Calculations on Al1 Na1 S2 (space group P-3m1) with evGW0@r²SCAN yield a calculated min. direct gap of 5.137 eV.
In experiments on BAs (F-43m), the volume is 13.63 Å³/atom (diffraction). Calculations on c-boron arsenide with DFT-r2SCAN yield a mean atomic volume of 13.7 Å^3/atom.
With DFT-r2SCAN, we obtain for Au1 Zr2 (space group I4/mcm) an electronic density of states near the Fermi level (within about 0.2 eV) of 1.157 states/eV per atom, a direction-averaged Drude plasma frequency of 3.848 eV, a Drude ħω_p (ab-plane component) of 3.200 eV, a ħω_p,c of 4.893 eV, a ρ0λ averaged over transport directions of 10.52 10⁻¹⁶ Ω m² and a basal-plane ρλ of 15.28 10⁻¹⁶ Ω m².
Calculations on MgCdPt2In2 (space group P-4m2) (-2% biaxial strain in the (001) plane) with DFT-HSE06 (remark: doubtful) yield a strain energy of 1.142 meV/atom.
With DFT-PBEsol, we obtain for YMo2Si2C (space group P4/mmm) (remark: without LO-TO splitting) a highest optical phonon frequency at Γ of 573 cm^-1.
Calculations on Al1 Ga2 In1 Sb4 (space group P3m1) with TASK yield a hole effective mass (harmonic mean over directions) of 0.122 m_e.
With DFT-r2SCAN, we obtain for Ag4C2S3O3 (space group Pm) a hole effective mass (harmonic mean over directions) of 1.049 m_e and an ω_max(Γ) of the simulation cell of 1594 cm^-1.
Calculations on F2 La1 S2 Sb1 (space group Pmn2_1) (ε_biax = +1.5% in the (001) plane) with DFT-r2SCAN (remark: without LO-TO splitting) yield a highest optical phonon frequency at Γ of 384 cm^-1.
Calculations on Ge1 Si3 (space group P-6m2) (ε_biax = -2% in the (0001) plane) with SOGGA11-X yield a calculated min. direct gap of 3.506 eV.
Calculations on Mn3 Pt1 (space group Pm-3m) with DFT-PBEsol yield a formation energy per atom of -0.08 eV/atom.
With DFT-r2SCAN, we obtain for CsKNa2Te2 (space group P-3m1) a formation energy per atom of -1.20 eV/atom.
With rVV10, we obtain for Br1 I1 O2 Y2 (space group P4mm) (+4.5% [110]/[001] shear strain) (remark: without LO-TO splitting) a highest optical phonon frequency at Γ of 514 cm^-1.